Computed values

formula; space group; system; method; remark; result; experiment
CsRb2InBrCl3; Pm; -; r2SCAN+rVV10; -; enthalpy of formation -1.90 eV atom⁻¹; -
dizinc stannate (Zn2SnO4); Cmmm; -; HSE06; -; lowest zone-center optical phonon frequency (negative if imaginary) 78.86 cm-1; -
TaSi2; P4/nmm; -; r2SCAN; -; "N(E) within ~0.2 eV of E_F 0.292 states/eV per atom; polarization-averaged intraband plasma energy 4.338 eV; Drude ħω_p (ab-plane component) 4.769 eV; ħω_p,c 3.313 eV; ρ_0λ averaged over transport directions 16.35 10⁻¹⁶ Ω m²; in-plane ρλ product 13.71 10⁻¹⁶ Ω m²"; TaSi2 (P6222): plasma energy = 2.6 eV (Drude fit to optical constants), plasma energy = 3.45 eV (optical), plasma energy = 2.6 eV (optical)
NaBiSe2; R3m; -; PBEsol; -; enthalpy of formation -0.70 eV atom⁻¹; -
PbRhF6; R-3; -; LDA; -; "N(E) within ~0.2 eV of E_F 0.864 states/eV per atom; spin polarization near the Fermi level -72.75 %; maximum local spin moment 0.473 Bohr magnetons"; -
ordered Hg0.5Cd0.5Se; R3m; -; PET-OMat-S (machine-learned potential); -; atomic volume 30.4 Å^3/atom; -
B4N2PAs; Pmm2; -; PET-MAD-S 1.6 (machine-learned potential); -; Θ_D (elastic) 1002 K; -
CsCl-type RhIn; -; -; LDA; -; atomic volume 15.9 Å^3/atom; volume = 16.32 Å³/atom (diffraction)
Hf3SnO8; I-42m; -; HSE06; -; atomic volume 11.2 Å^3/atom; -
ordered ZnSe0.2Te0.8; Imm2; -; PBEsol; -; lowest zone-center optical phonon frequency (negative if imaginary) 43.02 cm-1; -
ordered Ga0.5Al0.5BSb2; Amm2; -; HSE06; -; calculated VBM–CBM gap 0.47 eV; -
Ga7P5As2; R3m; -; r2SCAN; -; reciprocal of the direction-averaged inverse hole effective mass 0.243 mₑ; -
ScTi3Sb2P2; P3m1; -; r2SCAN; -; "crystallographic density D_x 5.429 g/cm³; mean NN distance 2.574 Å; lattice parameter a 3.682 Å; lattice parameter c 12.87 Å; mean Sc-site bond distance (CN = 3) 2.587 Å"; -
ordered PdSeI0.5Br1.5; Pm; -; r2SCAN+rVV10; without LO-TO splitting; maximum zone-center phonon frequency (no LO-TO splitting) 248 cm-1; -
ZrTiNbN3; P312; -; SCAN; -; atomic volume 11.0 Å^3/atom; -
NaTi2BiO6; R3; -; HSE06; -; enthalpy of formation -2.50 eV atom⁻¹; -
ordered In0.75Ga0.25S; Cmcm; -; SevenNet-0 (machine-learned potential); -; lowest zone-center optical phonon frequency (negative if imaginary) -25.37 cm-1; -
BaMgPtO3; C2/m; -; MACE-MPA-0 (machine-learned potential); -; atomic volume 15.4 Å^3/atom; -
TiFe; Cmmm; on the lattice of MnFe; r2SCAN; doubtful: it relaxed to a cell whose proportions differ from the given one's by over 8%; magnetization M 0.45 μB/atom; -
CaRhCoP2; I-4m2; -; MACE-MPA-0 (machine-learned potential); -; atomic volume 14.9 Å^3/atom; -
CaCu2Se2; C2/m; -; r2SCAN; -; atomic volume 19.5 Å^3/atom; -
VCrB4; Pmmm; -; PBEsol; -; atomic volume 7.6 Å^3/atom; -
LaSiAl; P6_3/mmc; -; optPBE-vdW; -; atomic volume 23.2 Å^3/atom; -
YPb2SbO6; C2/m; +1.5% shear strain between [001] and [010]; LDA; -; "ΔE vs. the undeformed cell 0.593 meV/atom; stress in shear 0.898 GPa"; -